| Formula | Symmetry | System | Theory | Volume per atom [A^3/atom] | measured |
|---|---|---|---|---|---|
| Li2H6SO3 | Amm2 | - | r²SCAN+D3(BJ) | 9 | - |
| Zr2Ir2BiSb | P-4m2 | - | PET-OMAD-S (machine-learned potential) | 21 | - |
| Cu2CdGeSeTe3 | Cm | +1.5% (001) biaxial strain | MACE-MPA-0 (machine-learned potential) | 29 | - |
| ordered Sc0.5Al0.5N | R3m | - | DFT (LDA) | 12 | - |
| LaRu2SiAs | I4mm | - | HISS | 18 | - |
| Cu3Au2Sn | C2/m | - | DFT (r2SCAN) | 16 | - |
| SrSnF6 | P312 | - | r²SCAN+D3(BJ)-ATM | 17 | - |
| anatase TiO2 | I41/amd | -2% (100) biaxial strain | DFT (r2SCAN) | 11 | unstrained TiO2 (I41/amd): volume 11.37 Å³/atom (298 K, diffraction) |
| wurtzite ZnS | - | +1% (10-10) biaxial strain | DFT (PBEsol) | 19 | unstrained ZnS (P63mc): volume 19.81 Å³/atom (diffraction) |
| TiPtSi | P-62m | - | DFT (PBEsol) | 15 | - |
| Mg2NaInSe4 | Cm | - | hybrid DFT (HSE06) | 28 | - |
| CuPt-ordered Ga0.5Al0.5As | R3m | P = 1 GPa | MS2 | 23 | - |
| Cd3Zn4Se7 | R3m | +1% biaxial strain in the (0001) plane | MACE-MPA-0+D3(BJ) (machine-learned potential) | 26 | - |
| K3Na6As2P | Immm | -1.5% biaxial strain in the (010) plane | hybrid DFT (HSE06) | 24 | - |
| InAl2N3 | P-3m1 | P = 3 GPa | DFT (r2SCAN) | 10 | - |
| GeSi3C3Sn | Amm2 | - | DFT (r2SCAN) | 14 | - |
| VRhSb | F-43m | at 2.5 GPa | DFT (PBEsol) | 18 | - |
| YAlF6 | Fm-3m | - | DFT (PBEsol) | 16 | - |
| monoclinic ZrMo2O8 | C2/c | - | DFT (PBEsol) | 13 | volume 13.00 Å³/atom (diffraction) |
| CaPd3B | P4mm | - | hybrid DFT (HSE06) | 16 | - |
| AgCuGa2TeS3 | Cm | - | PET-MAD-S 1.6+D3(BJ) (machine-learned potential) | 21 | - |
| CuF3 | P6322 | -1% biaxial strain in the (10-10) plane | DFT (r2SCAN) | 11 | - |
| Zr2Ta5NbO12 | P1 | - | SevenNet-0 (machine-learned potential) | 14 | - |
| GeSi5C5Sn | P3m1 | +0.8% (0001) biaxial strain | PET-MAD-S 1.6 (machine-learned potential) | 13 | - |
| LaCuAl3 | I4mm | - | HISS | 20 | - |
| Ti5AgAl4 | P4/mmm | - | DFT (r2SCAN) | 16 | - |
| KTlGeCl6 | F-43m | - | LDA+SOC | 23 | - |
| SrPdSb | P63/mmc | - | r²SCAN+SOC | 27 | - |
| Zr3Sb | Pm-3m | - | rev-vdW-DF2 | 22 | - |
| Mg2La | Fd-3m | - | hybrid DFT (HSE06) | 28 | volume 28.27 Å³/atom (diffraction) |
| CdI2-type HfS2 | - | +1.5% (0001) biaxial strain | PET-OMat-S+D3(BJ) (machine-learned potential) | 22 | - |
| Ti2PtCuAl2 | P-6m2 | - | r²SCAN+SOC | 15 | - |